* K$_2$AuBi in Cmcm, no. 63: r²SCAN+rVV10 ρ$_{calc}$ 5.87 g/cm³, formation energy ΔE$_{cp}$ relative to the most competing phases -23 meV atom⁻¹, cohesive energy E$_c$ 2.54 eV per atom
* LiHF$_2$ in I-4m2, no. 119: r²SCAN net spin moment 0.00 μB/atom
* SrPd$_2$ in P6$_3$/mmc, no. 194: r²SCAN mean atomic volume 20.3 Å³/atom [experiment: SrPd2 (Fd-3m): volume = 19.77 Å³/atom (diffraction)]
* In$_2$O$_2$(C$_4$O$_4$) in C2/m, no. 12: r²SCAN+rVV10 (remark: without LO-TO splitting) highest Γ-point phonon frequency 1836 1/cm
* calcite-type ZnCO$_3$: HSE06, of the electrons alone, at long wavelengths birefringence Δn 0.208, n 1.754 [experiment: size of the birefringence = 0.228 (smithsonite, at 589 nm), refractive index = 1.7]
* LiBi$_3$S$_5$ in C2/m, no. 12: r²SCAN+rVV10 mean atomic volume 23.9 Å³/atom
* RbZn$_2$PPo in I4mm, no. 107: r²SCAN mean atomic volume 27.0 Å³/atom
* Mg$_3$P$_2$ in P-3m1, no. 164: r²SCAN, of the electrons alone, at long wavelengths birefringence Δn 0.132, n 2.798
* CrSeI in P42/mmc: HSE06 calculated direct band gap 0.59 eV
* Re$_3$SnAs$_6$ in I4/mmm, no. 139, element: Sn: r²SCAN+rVV10, harmonic RMS displacement of Sn along one axis at 298 K (r2SCAN+rVV10) 0.063 angstrom
* Li$_2$BaCdAs$_2$ in P3m1, no. 156: r²SCAN net spin moment 0.00 μB/atom
* LiBF$_4$ in Pmn2$_1$, no. 31: PBEsol mean atomic volume 10.1 Å³/atom [experiment: LiBF4 (P3121): volume = 12.67 Å³/atom (200 K, diffraction)]
* Sr$_4$Sb$_2$O in I4mm, no. 107: r²SCAN ρ$_{calc}$ 4.72 g/cm³, formation energy ΔE$_{cp}$ relative to the most competing phases -72 meV atom⁻¹, cohesive energy E$_c$ 3.98 eV per atom
* SbOBr in C2/m, no. 12: r²SCAN+D4 net spin moment 0.00 μB/atom
* BaNdO(BO3) in Pmc21: r²SCAN ρ$_{calc}$ 5.53 g/cm³
* La$_2$PI$_2$ in P-3m1, no. 164: r²SCAN+rVV10 mean atomic volume 35.3 Å³/atom
* BaNi$_2$Sb$_2$ in I4/mmm, no. 139: PBEsol enthalpy of formation -0.56 eV per atom
* MnBe2B2 in P-3m1: a learned potential, on a structure that the potential relaxed and DFT didn't volume of the MLFF-optimized structure without DFT optimization 8.40 Å³/atom, MLFF formation energy E$_{form}$ of the MLFF-optimised structure without DFT re-optimisation 0.097 eV per atom, energy relative to competing phases from a machine-learning potential, on a geometry optimized with the potential but not with DFT 349 meV atom⁻¹
* NiTe in P4/nmm, no. 129: r²SCAN+rVV10 highest magnetic moment on any atom 0.47 μ_B, magnetization 0.00 T, unsigned degree of spin polarisation at E$_F$ 0.0 %, energy of the lowest non-ferromagnetic order relative to the ferromagnetic state -9 meV per magnetic atom
* Sr$_4$GeS$_5$ in P2$_1$/m, no. 11: r²SCAN ρ$_{calc}$ 3.46 g/cm³, formation energy ΔE$_{cp}$ relative to the most competing phases 32 meV atom⁻¹, cohesive energy E$_c$ 4.60 eV per atom
* double perovskite Ba$_2$YSbO$_6$, start: r²SCAN: GW (G0W0@r²SCAN) calculated bandgap 6.33 eV
* BaNH in I4mm, no. 107: G0W0 with spin-orbit coupling calculated bandgap 3.04 eV
* ScIrSn in P-62m, no. 189: r²SCAN, from the optical spectrum plasma frequency of the conduction electrons 3.30 eV
* RbLiBr$_2$ in Cmc2$_1$, no. 36: HSE06 calculated direct band gap 5.57 eV
* TaMoSe in P4/nmm, no. 129: r²SCAN+rVV10 mean atomic volume 18.3 Å³/atom
* Li2IrAl in F-43m: PBEsol resistivity of a square wire of width 8 nm at 300 K 20.8 micro-ohm cm
* SrBiI in P4/nmm: rev-vdW-DF2 mean atomic volume 35.2 Å³/atom
* SrTl$_2$ in P6$_3$/mmc, no. 194: r²SCAN flat-surface absorptance averaged over the solar spectrum 38 %, plasmonic quality factor −ε$_1$/ε$_2$ at 532 nm 0.74, R(532 nm) 69 %, visible light transmission (VLT) at 10 nm film thickness 18 %, reflectivity difference ΔR between polarisations at λ = 532 nm 5 points, middle principal plasma frequency normalised by the highest 1
* Rb$_2$PtI$_4$ in P4/mmm, no. 123: HSE06 calculated direct band gap 2.37 eV
* BeF2 in P63mc: r²SCAN+rVV10 net spin moment 0.00 μB/atom
* alpha-BeH$_2$ in Ibam, no. 72: r²SCAN bulk elastic modulus 27 GPa
* Mg$_2$Pd$_5$Hg$_2$Zn in P4/mmm, no. 123: r²SCAN net spin moment 0.00 μB/atom